Simulation summary

vdW-DF-cx predicts that cubic KTaO3 (space group Pm-3m, No. 221) has a volume of 12.7 Å³ per atom. When it is measured, the volume is 12.69 Å³/atom (298 K, diffraction).

r²SCAN0 predicts that alpha-ZnMoO4 has a static dielectric constant of 8.2. In experiments on it, the static permittivity is 8.67 (ceramic, microwave frequency).

r²SCAN0 gives erlichmanite (OsS2) a formation energy of -0.63 eV per atom. When it is measured, the formation enthalpy is -147 kJ/mol.

r2SCAN meta-GGA predicts that orthorhombic LiMgVO4 (space group Cmcm, No. 63) (geometry optimized at the r²SCAN+rVV10 level) has an electronic permittivity of 3.43.

revPBE+D3 predicts that rutile ZnF2 (space group P42/mnm) has an electronic permittivity of 2.54.

HSE06 hybrid DFT predicts that B1 SrSe has a TO phonon at Γ of 132 cm⁻¹. In experiments on it, the zone-centre TO phonon is 141 cm⁻¹.

TASK predicts that orthorhombic CsGeB3O7 (space group Pna21, No. 33) (geometry: r2SCAN) has a calculated band gap of 7.02 eV. Experimentally, CsGeB3O7 (Pna21) has a band gap of 5.76 eV.

HSE06+D3 predicts that skutterudite LaRu4P12 has a lattice constant a of 7.940 Å. Measurements on LaRu4P12 (Im-3) find a = 8.06 Å (powder).